We ran DFT (PBE) on Ga3PAsSb in P3m1 and found that its mass density is 4.872 g/cm³, its avg. NN distance rNN is 2.474 Å, its lattice constant a is 4.123 Å, its length of lattice vector c is 10.12 Å and its mean Ga-site bond distance (CN = 4) is 2.529 Å.
When ZrNbCN in P4/mmm (+2.4% biaxial strain in the (001) plane) is calculated with DFT (PBEsol), the calculated electronic band gap is 0.00 eV.
When SrAl₂TiO₆ in P4/mmm, tetragonal is calculated with r2SCAN meta-GGA, the lattice constant a is 3.665 Å, the length of lattice vector c is 7.307 Å, the mass density is 4.830 g/cm³ and the avg. NN distance rNN is 1.960 Å.
We ran GFN1-xTB (tight binding) on ordered W₀.₅Mo₀.₅S₁.₇₅Se₀.₂₅ in Cm, monoclinic ((100)-plane biaxial strain: +2.4%, cell clamped out of plane) and found that its calculated minimum vertical band gap is 1.144 eV.
When ordered Hf₀.₅Zr₀.₅S₂ in P3̄m1, trigonal (uniaxial ε_[11̄00] = -4.5%, ε⊥ = 0) is calculated with DFT (PBEsol), the electron effective mass is 0.40 m0.
We ran SCAN on ScGaN2 in P3m1 (+4.5% biaxial strain in the (11-20) plane, other dimensions held) (remark: doubtful) and found that its harmonic average of the effective mass of holes over crystal directions is 0.943 m0.
When Mn₂FePd₃ in Cmmm, orthorhombic is calculated with SevenNet-0 (machine-learned potential) (remark: doubtful: it relaxed to a cell whose proportions differ from the given one's by over 8%), the V/N is 13.2 Å³ per atom.
When NaFeAsO₄ in Pnma, orthorhombic is calculated with HSEsol (remark: not the ground state), the calculated electronic band gap is 2.17 eV.
We ran DFT (PBEsol) on hexagonal LiO (biaxial ε∥ = -0.75%, (0001) plane) and found that its perpendicular strain ε⊥ along the (0001) normal is 0.134 %.
We ran EAM (force field) on B19 TiPt in Pmma and found that its V/N is 16.2 Å³ per atom. When TiPt (Pm-3m) is measured, the volume is 16.26 Å³/atom (diffraction).
When stannite-type Cu₂CdSiTe₄ is calculated with DFT (PBEsol), the V/N is 27.4 Å³ per atom.
When Al2In2NAs2Sb in Pmm2 is calculated with PET-OMAD-S (machine-learned potential), the arithmetic mean of the Voigt and Reuss shear moduli is 31.27 GPa and the Hill Young's modulus EH is 81.27 GPa.
We ran DFT (PBEsol) on a sheet of BiInSb4Te9 (+0.8% biaxial strain in its plane) and found that its avg. NN distance rNN is 2.993 Å, its thickness between the outermost atoms is 7.335 Å, its minimum first-shell coordination distance d_min of Sb is 2.932 Å and its maximum first-shell bond length around antimony is 3.176 Å.
We ran mBJ on ordered Cs₀.₅Rb₀.₅F in P4/mmm, tetragonal and found that its calculated minimum vertical band gap is 8.238 eV.
We ran rVV10 on GaAlB2N4 in Pmm2 (remark: doubtful) and found that its harmonic average of the effective mass of holes over crystal directions is 0.688 m0.
We ran MACE-MPA-0 (machine-learned potential) on ZrNbN₂ in P4/mmm, tetragonal and found that its softest optical mode frequency at q = 0 (negative if unstable) is -27.24 1/cm.
We ran r2SCAN meta-GGA on MnO2 in P42nm and found that its lattice constant a is 4.392 Å, its length of lattice vector c is 2.863 Å, its mass density is 5.229 g/cm³, its avg. NN distance rNN is 1.865 Å, its minimum first-shell coordination distance d_min of O is 1.865 Å and its maximum first-shell bond length around oxygen is 1.895 Å. Experimentally, MnO2 (pyrolusite (β), P42/mnm) has a density of 5.118 g/cm³ (298 K).
When Zr₃SiO₄ in Imm2, orthorhombic is calculated with PET-OMat-S (machine-learned potential), the softest optical mode frequency at q = 0 (negative if unstable) is -225.4 1/cm.
We ran EAM (force field) on Ti2CuAl in P4/mmm and found that its V/N is 16.0 Å³ per atom.
We ran PBE+D3(BJ) on ordered Ga₀.₅Al₀.₅P₀.₇₅As₀.₂₅ in Pm, monoclinic (biaxial ε∥ = +3.6%, (100) plane) and found that its harmonic average of the effective mass of holes over crystal directions is 0.232 m0, its strain-induced change in total energy is 29.50 meV/atom and its half-trace of the in-plane stress tensor (compression negative) is 5.908 GPa.
When ordered Cd₀.₅Mg₀.₅S₀.₅Se₀.₅ in Pmm2, orthorhombic is calculated with MACE-MPA-0 (machine-learned potential), the E_form is -0.98 eV atom⁻¹.
We ran AM05+U on MgCo2O3 in P3m1 and found that its calculated electronic band gap is 1.25 eV.
When Zn₂TiSnO₆ in R3, rhombohedral is calculated with DFT (PBEsol), the V/N is 10.9 Å³ per atom.
We ran WC on Li₂TaSbO₆ in R3, rhombohedral (at a pressure of 6 GPa) and found that its calculated electronic band gap is 3.14 eV.
When Mn₆FeNi₇ in P4/mmm, tetragonal (biaxial ε∥ = -1.5%, (001) plane) is calculated with SevenNet-0 (machine-learned potential) (remark: doubtful: it relaxed to a cell whose proportions differ from the given one's by over 8%), the strain-induced change in total energy is 1.086 meV/atom and the half-trace of the in-plane stress tensor (compression negative) is -0.960 GPa.
We ran HSE06@PBE on HfSSe in C2/m (+2.25% shear strain between [010] and [001]) and found that its calculated electronic band gap is 1.13 eV.
When Nb₂As₃ in C2/m, monoclinic is calculated with DFT (PBEsol), the mass density is 7.343 g/cm³, the avg. NN distance rNN is 2.565 Å, the lattice constant a is 13.69 Å, the cell length b is 3.296 Å, the length of lattice vector c is 9.967 Å and the lattice angle β of the conventional cell is 124.3 deg.
We ran DFT (PBE) on Ti8C5 in R-3m (at 16 GPa) and found that its lattice constant a is 5.985 Å, its length of lattice vector c is 14.42 Å, its mass density is 4.934 g/cm³, its avg. NN distance rNN is 2.076 Å, its minimum first-shell coordination distance d_min of Ti is 2.069 Å and its maximum first-shell bond length around titanium is 2.109 Å. As measured, Ti8C5 (trigonal ordered, R-3m) at ambient pressure has a = 6.115, c = 14.9 Å.
We ran r2SCAN meta-GGA on MnPS₃ in C2/m, monoclinic (applied [010]–[100] shear of +5.4%) and found that its maximum local spin moment is 4.248 Bohr magnetons. Experimentally, unstrained MnPS3 (monoclinic layered, antiferromagnetic, C2/m) has an ordered moment of 4.43 μB (for Mn, neutron powder diffraction).
We ran PBE+D3(BJ) on NbWS₄ in P6̄m2, hexagonal (biaxial ε∥ = +3%, (0001) plane) (remark: without LO-TO splitting) and found that its ω_max(Γ) is 407 1/cm.
We ran DFT (PBE) on ordered In₀.₇₅Ga₀.₂₅N in P3m1, trigonal (biaxial ε∥ = +3.6%, (101̄0) plane) and found that its length of lattice vector c is 11.79 Å, its mass density is 6.218 g/cm³, its avg. NN distance rNN is 2.119 Å, its minimum first-shell coordination distance d_min of N is 1.994 Å, its maximum first-shell bond length around nitrogen is 2.260 Å and its perpendicular strain ε⊥ along the (101̄0) normal is -2.721 %.
We ran optB88-vdW on Hf₃Nb₂C₅ in R3̄m, rhombohedral (at a pressure of 10 GPa) and found that its N(E) within ~0.2 eV of EF is 0.288 states/eV per atom.